With PBE linear response, mean field, we obtain for cubic FeIrGe (iron iridium germanide) in #216 (transition: Curie) a linear-response mean-field estimate of the Curie point of 882 K.

Calculations on rhombohedral RbLaS2 (rubidium lanthanum sulfide) in #166 with r2SCAN+rVV10 yield an average volume per atom of 30.4 A^3/atom. When it is measured, the volume is 30.54 Å³/atom (293 K, diffraction).

With r2SCAN+rVV10, we obtain for orthorhombic AgInTe (silver indium telluride) in #62 a calculated energy gap of 0.00 eV.

With PBE, we obtain for hexagonal LaPdSi (lanthanum palladium silicide) in #194 a ΔHf of -0.91 eV atom⁻¹.

Calculations on rutile-type MnF2 with r2SCAN+U yield a mass per unit volume of 3.89 g/cm3 and a formation energy ΔEcp relative to the most competing phases of -288 meV/atom. As measured, it has a density of 3.891 g/cm³ (298 K).

Calculations on cubic Cs6OI2 in #225 with r2SCAN+rVV10 yield a mass per unit volume of 3.67 g/cm3, an E_coh of 2.25 eV atom⁻¹ and a DOS(EF) of 0.348 per eV per atom.

With DD-RSH-CAM with spin-orbit coupling, we obtain for Cs4AgH3 in Pm-3m a calculated minimum direct energy gap less the fundamental gap with the dielectric-dependent range-separated hybrid DD-RSH-CAM of 0.00 eV.

With G0W0 from r2SCAN, we obtain for cubic Ca3PCl3 in #221 a lowest direct Eg^QP (G0W0 from r2SCAN) of 3.88 eV and a difference between the direct and fundamental band gaps (G0W0 from r2SCAN) of 0.00 eV.

Calculations on orthorhombic Li2TiTeO6 in #34 with PBE yield a ΔHf of -1.99 eV atom⁻¹.

Calculations on trigonal RbNa3Pd2C4 (rubidium sodium palladium carbide) in #156 with r2SCAN+rVV10 yield a bulk modulus K of 44 GPa.

With r2SCAN+rVV10, we obtain for monoclinic K2CN2 in #12 a bulk modulus K of 37 GPa.

Calculations on CsMn2Be2As3 in R-3m with r2SCAN+rVV10 yield a total magnetic moment per atom of 0.00 μB/atom.

With PBE, we obtain for CdP4 in P21/c an average volume per atom of 21.1 A^3/atom. In the lab, CdP4 (P21/c) shows a volume of 20.67 Å³/atom (diffraction).

Calculations on orthorhombic Na4Mn4P3N in #59 with r2SCAN yield a mass per unit volume of 3.25 g/cm3, a formation energy ΔEcp relative to the most competing phases of 43 meV/atom and an E_coh of 3.28 eV atom⁻¹.

Calculations on monoclinic Rb2ZrO3 (rubidium zirconium oxide) in #12 with r2SCAN+rVV10 yield a total magnetic moment per atom of 0.00 μB/atom.

Calculations on ScNbO4 in I41md with HSE06 yield a calculated energy gap of 4.18 eV. Measurements on ScNbO4 (monoclinic wolframite-type, P2/c) find a band gap of 4.8 eV (powder, UV-vis diffuse reflectance).